Simulation summary

Compound & Space group & Case & Method & Remark & Result & experiment \\
\hline
Ta2InAl & I-4m2 & on the lattice of Zr2InAl & mBEEF & - & density of states within about 0.2 eV of the Fermi level 0.808 states/eV per atom; mean Fermi velocity 3.664 10⁵ m/s & - \\
In3BN2P2 & P-4m2 & -1.5% biaxial strain parallel to (001) & PBEsol & - & density of states within about 0.2 eV of the Fermi level 0.144 states/eV per atom; energy relative to the unstrained cell 3.826 meV/atom; mean in-plane stress, positive in tension -2.401 GPa & - \\
Ta2MoN3 (tantalum molybdenum nitride) & R32 & - & PBEsol & - & density of states within about 0.2 eV of the Fermi level 0.384 states/eV per atom & - \\
RhCu & Pm-3m & - & optB88-vdW & - & density of states within about 0.2 eV of the Fermi level 1.382 states/eV per atom; mean Fermi velocity 3.095 10⁵ m/s; spin polarisation near the Fermi level -29.19 %; largest spin moment on one atom 0.747 μB & - \\
Y2InSe & R-3m & - & PBEsol & - & density of states within about 0.2 eV of the Fermi level 0.490 states/eV per atom; mean Fermi velocity 4.724 10⁵ m/s; shear modulus (Hill average) 32.40 GPa; Young's modulus (Hill average) 84.04 GPa; elastic constant C11 111.0 GPa; elastic constant C12 31.04 GPa & - \\
Cu2Sb-type MnAlGe & P4/nmm & +2% uniaxial strain parallel to [001] & HSE06 & - & density of states within about 0.2 eV of the Fermi level 0.262 states/eV per atom; spin polarisation near the Fermi level -8.27 %; largest spin moment on one atom 3.866 μB & unstrained MnAlGe (Cu2Sb type, P4/nmm): ordered moment = 1.7 μB (for Mn, M(I) site) \\
Y-Ru-Zn compound Y3RuZn2 & P4/mmm & - & PBEsol & - & density of states within about 0.2 eV of the Fermi level 0.842 states/eV per atom; shear modulus (Hill average) 38.79 GPa; Young's modulus (Hill average) 100.3 GPa; elastic constant C11 134.9 GPa; elastic constant C12 60.72 GPa; elastic constant C13 58.32 GPa & - \\
InAlO3 (indium aluminum oxide) & Pm-3m & - & AM05 & - & density of states within about 0.2 eV of the Fermi level 0.280 states/eV per atom & - \\
Pt-Cu-Al compound PtCu2Al & P4/mmm & lattice parameters set to NiCu2Al values & PBEsol & - & density of states within about 0.2 eV of the Fermi level 0.371 states/eV per atom; mean Fermi velocity 6.540 10⁵ m/s & - \\
MnRu2As (manganese ruthenium arsenide) & Fm-3m & - & optB86b-vdW+SOC & - & density of states within about 0.2 eV of the Fermi level 0.643 states/eV per atom; largest spin moment on one atom 3.272 μB; largest orbital moment on one atom, in size 0.037 μB & - \\
WRh5 & P-62m & - & TM & - & density of states within about 0.2 eV of the Fermi level 1.095 states/eV per atom & - \\
Ru2O3 (ruthenium oxide) & R-3c & - & r2SCAN & - & density of states within about 0.2 eV of the Fermi level 0.428 states/eV per atom & - \\
NbSe2 & P63/mmc & on the lattice of CuSe2 & r2SCAN & - & density of states within about 0.2 eV of the Fermi level 0.918 states/eV per atom; Drude plasma energy (mean over directions) 3.835 eV; Drude plasma energy (in the basal plane) 3.818 eV; Drude plasma energy (along c) 3.869 eV; resistivity times mean free path, ρλ (mean over directions) 12.38 10⁻¹⁶ Ω m²; resistivity times mean free path, ρλ (in the basal plane) 13.00 10⁻¹⁶ Ω m² & NbSe2 (P63/mmc): plasma energy = 2.71 eV (in the basal plane, from the integrated optical conductivity, on a single crystal), plasma energy = 1.21 eV (along c, from the integrated optical conductivity, on a single crystal); unstrained NbSe2 (P63/mmc): plasma energy = 2.71 eV (in the basal plane, conductivity sum rule to 8) \\
Sc-Ti-Fe compound ScTiFe4 & F-43m & - & LDA (VWN) & doubtful & density of states within about 0.2 eV of the Fermi level 0.874 states/eV per atom; spin polarisation near the Fermi level 16.51 %; largest spin moment on one atom 1.793 μB & - \\
Zr3Sb2 (zirconium antimonide) & R-3m & - & HSE06 & - & density of states within about 0.2 eV of the Fermi level 0.685 states/eV per atom & - \\
La-Au-Ga compound LaAuGa2 & R-3m & +3% biaxial strain parallel to (0001) & MS-PBEl & - & density of states within about 0.2 eV of the Fermi level 0.427 states/eV per atom; mean Fermi velocity 5.787 10⁵ m/s; energy relative to the unstrained cell 18.39 meV/atom; mean in-plane stress, positive in tension 4.664 GPa & - \\